First-principles data

[MS2] Zr6NiIn2 (space group P-62m): density of states within about 0.4 eV of the Fermi level = 1.148 states/eV per atom
[r2SCAN+D3(BJ)-ATM] SrP2O6 (space group C2/m): mean electron effective mass = 0.48 m_e
[BLYP] YCd5 (space group F-43m): density of states within about 0.2 eV of the Fermi level = 0.535 states/eV per atom
[DFT-LDA] Co1 Si3 Ta8 (space group P422, tetragonal): formation energy = -0.53 eV/atom
[r2SCAN meta-GGA] InP2O4Br (space group P4/mmm): density = 5.086 g/cm³, mean distance to the nearest neighbour = 2.139 Å, lattice constant a = 3.504 Å, lattice constant c = 8.526 Å, mean distance from the P site to its 4 nearest neighbours = 1.946 Å
[DFT-LDA] Ag1 La1 Mg1 Si2 (space group I-4m2, tetragonal): density of states within about 0.2 eV of the Fermi level = 0.457 states/eV per atom
[r2SCAN meta-GGA] Al1 Pd3 (space group Immm, orthorhombic): volume = 14.6 Å³/atom
[DFT (PBEsol)] NiPtCu8 (space group P4/m), -0.8% biaxial strain in the (001) plane (remark: doubtful): density of states within about 0.2 eV of the Fermi level = 0.449 states/eV per atom
[PBE0] Al5 As3 P2 (space group I-4m2, tetragonal), -2% equibiaxial strain in (110): calculated smallest direct gap = 2.753 eV
[PBE0] Al2 B3 Ga2 P7 (space group Imm2, orthorhombic): calculated smallest direct gap = 2.067 eV
[SevenNet-0 (machine-learned potential)] CuAgCoBr4 (space group I-4): bulk modulus = 17 GPa
[TM] Co1 Ru1 Y2 Zn1 (space group Imm2, orthorhombic): density of states within about 0.2 eV of the Fermi level = 0.782 states/eV per atom
[DFT (PBEsol)] Ge1 Si1 (space group P21, monoclinic), -3% uniaxial strain parallel to [100]: volume = 18.7 Å³/atom
[HSE06 hybrid DFT] Ba4 Sr1 Te5 (space group R-3m, rhombohedral), uniaxial ε_[0001] = +3.6%, ε⊥ = 0: lowest optical phonon at the zone centre (negative if imaginary) = 31.66 cm⁻¹
[HSE06 hybrid DFT] Ag2 Au1 (space group Immm, orthorhombic): calculated band gap = 0.00 eV
[optPBE-vdW] paramontroseite VO2 (space group Pnma), -1% biaxial strain in the (001) plane: density of states within about 0.4 eV of the Fermi level = 0.512 states/eV per atom, spin polarisation near the Fermi level = 90.54 %, largest spin moment on one atom = 1.030 μB, energy relative to the unstrained cell = 1.500 meV/atom, mean in-plane stress, positive in tension = -2.057 GPa
[r2SCAN meta-GGA] Sc2RhNi (space group P4/mmm) (remark: without LO-TO splitting): highest zone-center phonon frequency = 310 cm-1
[rMS-RPBEl] Ag1 Mg1 O6 S1 Se1 (space group Cm, monoclinic) (remark: doubtful: the cell and its end members may not have kept one structure): energy of mixing from MgAgSe2O6 and MgAgS2O6 in the C2/m structure = 27.16 meV/atom
[HSE06 hybrid DFT] Au1 Ga1 Mg2 O4 (space group I-42m, tetragonal): density = 6.176 g/cm³, mean distance to the nearest neighbour = 1.946 Å, lattice constant a = 4.815 Å, lattice constant c = 8.796 Å, mean distance from the Au site to its 4 nearest neighbours = 2.326 Å
[DFT (PBEsol)] wurtzstannite Cu2HgGeS4: formation energy = -0.34 eV/atom
[MS0] Hg1 Mg4 S1 Te4 (space group R3m, rhombohedral): formation energy = -0.91 eV/atom
[DFT (PBEsol)] Ag1 Pt1 (space group P4/nmm, tetragonal), (4,4) superlattice: resistivity from phonons at 300 K (in the basal plane) = 9.254 μΩ cm, resistivity from phonons at 300 K (along c) = 17.67 μΩ cm, electron-phonon coupling constant λ = 0.393, electrons' mean free path at 300 K = 12.31 nm
[optB88-vdW] CuAuIn4 (space group P4/mmm): density of states within about 0.2 eV of the Fermi level = 0.382 states/eV per atom
[MS2] L12 CrPt3, +0.75% equibiaxial strain in (110): volume = 14.5 Å³/atom; vs lab value: unstrained CrPt3 (Pm-3m): volume 14.52 Å³/atom (diffraction)
[TASK] Ba2 Br1 In1 O3 (space group P4/nmm, tetragonal), -2% equibiaxial strain in (001): calculated smallest direct gap = 4.063 eV
[DFT (PBEsol)] delafossite silver indium oxide (space group R-3m, rhombohedral), uniaxial ε_[11-20] = +2%, ε⊥ = 0: calculated band gap = 0.23 eV; vs lab value: unstrained AgInO2 (3-layer polytype, R-3m): band gap 2.05 eV (powder, diffuse reflectance)
[r2SCAN meta-GGA] NaCu2PSe4 (space group I-42m): density = 4.613 g/cm³, mean distance to the nearest neighbour = 2.364 Å, lattice constant a = 6.100 Å, lattice constant c = 9.616 Å, mean distance from the Na site to its 4 nearest neighbours = 2.832 Å
[DD-RSH-CAM] Cu1 Ge1 Ir1 S4 (space group Imma, orthorhombic): calculated smallest direct gap = 1.481 eV
[r2SCAN meta-GGA] Cd1 K1 O2 Rb1 (space group I4mm, tetragonal): mean electron effective mass = 0.71 m_e
[HSE06 hybrid DFT] Zr2Ni2Ga (space group Cmmm), on the lattice of Ti2Ni2Ga: density of states within about 0.2 eV of the Fermi level = 0.541 states/eV per atom
[PET-MAD-S 1.6 (machine-learned potential)] Be2 S1 Te3 Zn2 (space group Pmm2, orthorhombic): bulk modulus = 57 GPa
[DFT (PBEsol)] Mo2 Nb3 (space group I4/mmm, tetragonal): phonon-limited resistivity at 300 K = 5.9 μΩ cm